Calculated properties

crystal  space group  system  method  remark  result  measured
magnesium metasilicate  No. 161  (11-20) surface plane, 7.3 Å slab  DFT-PBE  -  calculated smallest direct gap 3.578 eV  bulk MgSiO3 (enstatite, Pbca): band gap 8.8 eV (300 K, normal-incidence specular reflectance)
WTa  No. 12  (100) surface plane, 6.4 Å slab  EAM (force field)  -  surface energy 2.66 J/m2  -
Ga4Al3InO12  R3  -  DFT-PBEsol  doubtful: it includes the strain energy of another functional's geometry  energy of formation -2.32 eV/atom  -
BaNCSI  P21/m  -  MACE-MPA-0+D3(BJ) (machine-learned potential)  -  volume 27.1 Å³/atom  -
ε-HfH2  I4/mmm  (100) surface, 5.2 Å film  DFT-PBEsol  -  surface energy 2.15 J/m2  -
CuZnY2  No. 225  -  MS2  -  density of states within about 0.4 eV of the Fermi level 0.796 states/eV per atom; energy of mixing from YZn and YCu in the Pm-3m structure 13.48 meV/atom  -
Al4Ni  No. 166  (10-11) surface plane, 4.9 Å slab  DFT-PBE  -  surface energy 1.09 J/m2  -
CoMnB  No. 69  -  DFT-PBEsol  -  net moment 0.69 μB/atom  -
InGaAl2O6  Cm  Cd substituting for Al (6-fold site), 1 in 6  DFT-PBE  -  net spin moment of the cell 1 μB; largest spin moment on one atom 0.140 μB  -
WC-type molybdenum mononitride  No. 187  -  DFT-PBE  -  density of states within about 0.2 eV of the Fermi level 0.560 states/eV per atom; mean Fermi velocity 6.143 10⁵ m/s  -
MgSr  No. 221  (110) surface plane, 8.9 Å slab  DFT-PBE  -  work function 2.82 eV  -
Sn2ZrGeO8  No. 82  neutral O vacancy defect (Vac_O) (next to 2 Sn and 1 Zr), periodic cell with 24 atoms  HSE06@PBE  -  calculated widest gap near the Fermi level 2.327 eV; calculated gap between filled and empty levels 2.327 eV  -
VCrO3  No. 161  neutral Cr vacancy defect (Va_Cr), periodic cell with 40 atoms  DFT-PBEsol  -  density of states within about 0.4 eV of the Fermi level 0.404 states/eV per atom; spin polarisation near the Fermi level -86.57 %; net spin moment of the cell 8 μB; largest spin moment on one atom 2.112 μB  -
1T-SnSSe  -  atomically thin sheet, 3 monolayers  HSE06@PBE  doubtful  electron affinity 5.57 eV  -
awaruite (Ni3Fe)  -  -  MEAM (force field)  -  bulk modulus 184 GPa  -
MoWNb  -  thin film exposing the (010) face, film thickness ~9 Å, plane indexed on the ordered lattice  DFT-PBEsol  -  calculated band gap 0.00 eV  -
ScInZr2N4  R3m  Cd substituting for In, 1 in 4  DFT (r2SCAN)  -  substitution energy -0.07 eV  -
YCd2Si2  P-3m1  -  PET-OMat-S (machine-learned potential)  -  volume 22.5 Å³/atom  -
Ba3SrZr4O12  Pm  -  SevenNet-l3i5 (machine-learned potential)  -  bulk modulus 142 GPa  -
BiLaBaCl8  No. 5  -  DFT-PBEsol  -  density 4.517 g/cm³; mean distance to the nearest neighbour 2.859 Å; lattice constant a 8.594 Å; lattice constant b 12.60 Å; lattice constant c 5.367 Å; β of the conventional cell 103.4 °  -
zinc-blende SiGe  -  (110) surface plane, 21.8-Å-thick slab passivated with hydrogen  DFT-PBE  -  distance between the film's outermost nuclei other than H 19.76 Å; shortest distance between two atoms other than H 2.409 Å  -
InAlP2  Pmn21  -  PBE+D3(BJ)  -  volume 22.7 Å³/atom  -
MoTiS4  No. 187  neutral antisite Mo on the S sublattice (Mo_S) (next to 3 Mo), periodic cell with 24 atoms  optB88-vdW  -  density of states within about 0.4 eV of the Fermi level 0.506 states/eV per atom  -
Ga3In2Sb5  No. 44  Ge substituting for Sb (Ge_Sb) (next to 4 Ga), dopant: Ge, 20%  DFT (r2SCAN)  -  lattice constant a 4.348 Å; lattice constant b 22.14 Å; lattice constant c 6.206 Å; mean distance from the doped site to its 4 nearest neighbours 2.496 Å; change in volume per atom -4.609 %  -
SnSiO4  No. 20  Ta substituting for Sn (Ta_Sn), 1 in every 4 substituted  DFT-PBEsol  -  lattice constant a 7.544 Å; lattice constant b 7.455 Å; lattice constant c 7.488 Å; mean distance from the doped site to its 4 nearest neighbours 1.849 Å; change in volume per atom 7.974 %  -
pseudobrookite ferric titanate  -  -  rigid-ion Morse (force field)  not the ground state  volume 11.1 Å³/atom  volume 11.32 Å³/atom (diffraction)
ZnHg2Te3  -  thin film exposing the (010) face, thickness ≈ 13 Å, indexed as {110} in the underlying cubic cell, S substituted for the outermost Te  DFT (LDA)  -  electron affinity 5.06 eV  -
GeSiO4  Pmn21  (100) surface, 5.6 Å film  DFT (LDA)  -  ionization energy 8.40 eV  -
SrCaOsH6  F-43m  Ru substituting for Os, 1 in 4  DFT (r2SCAN)  -  substitution energy -0.11 eV  -
AuCu  Pmmn  (100) surface, 7.0 Å film  DFT-PBEsol  -  surface energy 1.48 J/m2  -
Al4ScInN6  No. 156  neutral N vacancy defect (Vac_N) (site 5 of 6), pure-element reservoirs, 36-atom supercell  DFT-PBEsol  -  defect formation energy 4.29 eV  -
CuPt-ordered AlGaAs2  -  -  PET-OMAD-S+D3(BJ) (machine-learned potential)  -  energy of formation -0.31 eV/atom  -